Crystal & Space group & Case & lab value & Method & Calculated VBM–CBM gap [eV] \\
\hline
Ru2CoAl3 & P-3m1 & (11-20) surface, 10.4 Å film & - & SOGGA & 0.00 \\
Mn$_{3}$Sb & - & (111) film, ~9 Å thick & - & PBEsol+DMFT & 0.00 \\
(010)-oriented Mo$_{6}$Nb$_{3}$W surface & P2$_{1}$/m & 8.9 Å thick film & - & HSE12s & 0.00 \\
chalcopyrite N$_{2}$SiZn & - & - & - & M06-2X & 7.60 \\
Hf3Ti2S10 & C2/m & - & - & HISS & 1.61 \\
Pt$_{4}$S$_{3}$Se$_{5}$ & Cm & - & - & rVV10 & 0.00 \\
(100)-oriented Ga$_{5}$Mn$_{2}$ surface & P4/mbm & 4.3 Å thick film & - & HISS & 0.00 \\
(11-20)-oriented In$_{2}$O$_{6}$SnSr surface & R-3 & 11.1 Å thick film & - & HSE06 & 3.31 \\
(100)-oriented Pb$_{2}$SeTe surface & Pmn2$_{1}$ & 4.5 Å thick film & bulk PbSe0.5Te0.5 (alloy, Fm-3m): band gap = 0.3 eV (300 K, optical gap) & GW (G0W0@r²SCAN) & 2.37 \\
alpha-I$_{3}$Ru & R-3 & sheet, 1L & - & r²SCAN+rVV10 & 0.00 \\
(010)-oriented Cu$_{2}$Na$_{2}$S$_{4}$Zr surface & C2/m & 5.5 Å thick film & - & PBEsol & 0.43 \\
(10-10)-oriented Br$_{2}$ClCs$_{3}$ surface & P-3m1 & 17.4 Å thick film & - & HSE06 & 4.59 \\